DFT-LDA run on N (P21) (remark: doubtful) finished: average volume per atom = 16.9 Å³ per atom
PBEsol+SOC run on UCoGa5 (P4/mmm) finished: average volume per atom = 16.5 Å³ per atom; vs lab value: volume = 17.21 Å³/atom (diffraction)
PET-OMat-S (machine-learned potential) run on Ti3Pb (Pm-3m) finished: average volume per atom = 18.7 Å³ per atom
rMS-RPBEl run on HgInSbSe (R3m) finished: average volume per atom = 33.3 Å³ per atom
DFT (PBEsol) run on Cu2Ni (P-3m1) finished: average volume per atom = 10.9 Å³ per atom
PET-OMAD-S (machine-learned potential) run on Sc3Cu2Cd (P4/mmm) finished: average volume per atom = 18.1 Å³ per atom
MACE-MPA-0 (machine-learned potential) run on MnCoSi2 (P2_1) finished: average volume per atom = 11.1 Å³ per atom
SOGGA run on stannite-type Cu2CoGeSe4 (remark: not the ground state) finished: average volume per atom = 20.3 Å³ per atom
DFT (PBEsol) run on MgTaRh2 (P4/mmm) finished: average volume per atom = 15.4 Å³ per atom
optB88-vdW run on CdAlBr5 (Immm) finished: average volume per atom = 31.1 Å³ per atom
vdW-DF3-opt1 run on Ba2Mo2NO5 (P4/mmm) finished: average volume per atom = 13.1 Å³ per atom
WC run on ordered Cd0.6Zn0.4Te (R3m) finished: average volume per atom = 32.1 Å³ per atom
DFT (PBEsol) run on CdCo2AsP (I4mm) finished: average volume per atom = 14.1 Å³ per atom
CHGNet 0.3.0 (machine-learned potential) run on YPt2Ge2 (P4/nmm), at a pressure of 9 GPa finished: average volume per atom = 17.6 Å³ per atom
r2SCAN meta-GGA run on TaCoSi (Cmcm) finished: average volume per atom = 13.1 Å³ per atom
r2SCAN meta-GGA run on Ti4Nb4Ta4CoCu3 (P-43m) finished: average volume per atom = 16.0 Å³ per atom
MACE-MPA-0 (machine-learned potential) run on Ti5Ta4Ir (P4/mmm) finished: average volume per atom = 17.0 Å³ per atom
Stillinger-Weber (force field) run on ordered Hg0.25Cd0.75S0.875Se0.125 (P3m1), ε_biax = +1% in the (11-20) plane finished: average volume per atom = 25.6 Å³ per atom
PET-OMat-S (machine-learned potential) run on NiGa3 (P42/mnm) finished: average volume per atom = 16.5 Å³ per atom
DFT (PBEsol) run on CaH2 (P4/nmm) finished: average volume per atom = 11.7 Å³ per atom; vs lab value: CaH2 (Pnma): volume = 12.25 Å³/atom (150 K, diffraction)
DFT-LDA run on BaZnCd6 (P4/mmm), +1% biaxial strain in the (110) plane finished: average volume per atom = 23.8 Å³ per atom
PET-OMat-S (machine-learned potential) run on BaLaCuS2Se (Cmcm) finished: average volume per atom = 27.0 Å³ per atom
HSE06 hybrid DFT run on Ta5W3N6 (C2/m) finished: average volume per atom = 11.3 Å³ per atom
B1WC run on HgTe (F-43m), ε_biax = -2% in the (110) plane finished: average volume per atom = 33.4 Å³ per atom; vs lab value: unstrained HgTe (F-43m): volume = 33.50 Å³/atom (diffraction)